Simulation summary

A (001)-oriented surface of BeCu3 in P4/mmm, #123 (slab: large) was studied in RPBE, where its fluorine adsorption energy calculated with the RPBE functional equals -0.292 eV.
YNbGe in P4/nmm was studied in r²SCAN+rVV10, where its modulus of rigidity (G) equals 57 GPa and its Young modulus equals 145 GPa.
Within r²SCAN+rVV10, Pd20Sb7 in R-3, #148 is found to have a bulk modulus B of 163 GPa.
CoMgNi in Imma, #74 was studied in r²SCAN, where its average volume per atom equals 13.2 Å3/atom.
The (10-17) surface of La2N in R-3m was studied in r²SCAN, where its E_vac − E_F equals 2.60 eV.
Within r²SCAN+rVV10, BiGa3Se2 in I4/mmm is found to have a heat of formation of -0.23 eV per atom.
Within r²SCAN+U, NiO2Zn in R-3m, #166 is found to have a calculated direct gap E_g^dir of 2.33 eV.
Within r²SCAN+rVV10, Ag2CdSe2SnTe2 in C2, #5 is found to have a mass per unit volume of 5.88 g cm⁻³, a formation energy with respect to competing phases of 42 meV per atom and a cohesive energy of 2.99 eV per atom.
Cu4La3Sb4 in Immm, #71 was studied in r²SCAN, where its average volume per atom equals 23.9 Å3/atom.
Within optB86b-vdW, rhombohedral Sb2Se3 is found to have a heat of formation of -0.26 eV per atom. When Sb2Se3 (phase not stated) is measured, the formation enthalpy is -133 kJ/mol (298.15 K, derived from enthalpy of mixing at 935 K, liquid mixing calorimetry).
Within the study of a defect (r²SCAN, against HSE06's band edges), interstitial H in wurtzite CdTe in P63mc is found to have a formation energy of the defect with the Fermi level at mid-gap, under growth conditions that favour it of 1.79 eV.
A (221)-oriented surface of Cu3Pd4Sb in Pmma, #51 was studied in r²SCAN+rVV10, where its surface energy γ equals 1.64 J/m2.
The (10-10) surface of RaTiO3 in R3m was studied in band alignment in G0W0 (on r²SCAN's bands) (remark: from the mean of two faces 0.5 eV apart), where its G₀W₀ ionisation potential (IP) equals 6.84 eV and its one-shot GW electron affinity at the most stable facet equals 2.23 eV.
A (103)-oriented surface of CaIr2Nb2 in I4/mmm, #139 was studied in r²SCAN+rVV10, where its E_vac − E_F equals 3.49 eV.
Within r²SCAN, the (013) surface of Y2CoGe4 in Amm2 (no spin) is found to have a surface energy γ of 1.21 J/m2.
BiS6Y3 in P21/m, #11 was studied in r²SCAN+rVV10, where its minimum eigenvalue of the hole effective-mass tensor equals 1.53 mₑ, its effective hole mass m_h* along the direction of largest mass equals 8.28 mₑ, its magnitude of the exchange splitting of the valence band edge equals 0.00 eV and its energy separation between the highest and second-highest valence bands at the VBM k-point equals 0.37 eV.
Within r²SCAN, FeGa2Zr6 in P-62m, #189 is found to have a total magnetic moment per atom of 0.00 μ_B/atom.
Within DD-r²SCANH with spin-orbit coupling, AlCuNa2P2 in Ibam, #72 is found to have an offset of the lowest direct gap above the band gap computed with DD-r²SCANH of 0.21 eV.
sulvanite-type Cu3Se4Ta in P-43m, #215 was studied in r²SCAN, where its hydrogenic donor ionization energy E_D equals 354.9 meV, its a_B* of a hydrogen-like donor equals 2.9 Å and its static relative permittivity ε_r screening a point charge equals 6.8.
Na2O4Te in Pbcn, #60 was studied in r²SCAN, where its mass per unit volume equals 4.37 g cm⁻³, its formation energy with respect to competing phases equals -23 meV per atom and its cohesive energy equals 3.82 eV per atom. Experiment gives it a density of 4.28 g/cm³ (orthorhombic, measured density).
Y4ThN4 in I4/m was studied in r²SCAN, where its contribution of {001} to the surface area of the equilibrium crystal shape (ECS) equals 33.7 %.
Within HSE, BiCs3Se3 in P213, #198 is found to have a calculated direct gap E_g^dir of 2.84 eV and a calculated band gap with SOC of 2.56 eV.
Within HSE, SrNb2O6 in Fm-3m is found to have a calculated bandgap of 2.83 eV. When SrNb2O6 (P21/c) is measured, the band gap is 4.18 eV (powder, UV-vis diffuse reflectance absorption edge).
Ge7CF32 in I-43m was studied in optB86b-vdW, where its heat of formation equals -2.35 eV per atom.
W7Mo in Im-3m was studied in r²SCAN, where its average volume per atom equals 15.9 Å3/atom.
BiGdS3 in R3c, #161 was studied in r²SCAN+rVV10, where its DOS effective mass of electrons m_de equals 3.46 mₑ, its DOS effective mass m_d* for holes equals 0.51 mₑ, its minimum interband spacing to the next-higher band over near-edge electron states equals 0.00 eV, its minimum directional electron effective mass equals 0.64 mₑ, its electron effective mass in the heaviest direction equals 1.15 mₑ and its energy separation between the CBM and the opposite-spin conduction band edge equals 0.00 eV.
Ni5O8 in C2/m, #12 was studied in r²SCAN+U, where its calculated direct gap E_g^dir equals 1.30 eV.
Within r²SCAN, Ni4P4Ta5 in I4/m, #87 is found to have a modulus of rigidity (G) of 124 GPa and a Young modulus of 317 GPa.
Mn5Ga in Cmmm was studied in r²SCAN, where its largest atom-resolved magnetic moment equals 3.83 Bohr magnetons, its magnetization equals 0.00 T and its abs((N_↑ − N_↓)/(N_↑ + N_↓)) at E_F equals 0.00 %.
A (11-3)-oriented surface of SiTi8 in C2/m, #12 was studied in GGA-PBEsol, where its E_vac − E_F equals 3.84 eV.
A B interstitial defect (B_i) in fct CoPt was studied in r²SCAN, where its binding energy (BE) of one additional B atom equals -0.25 eV, its V(host + one B atom) − V(host) equals 7.0 Å^3 and its ΔM_tot of the cell on adding one B atom equals -1.03 Bohr magnetons.
Within an independent-particle absorption spectrum (r²SCAN, shifted to HSE06's gap), CuIn5Te8 in C2 (gap: HSE06, wavelength: 589, thickness: 500) is found to have a calculated optical absorption edge minus bandgap of 0.56 eV, an index of refraction at 589 nm of 3.83 and a Δn(589 nm) of 0.084.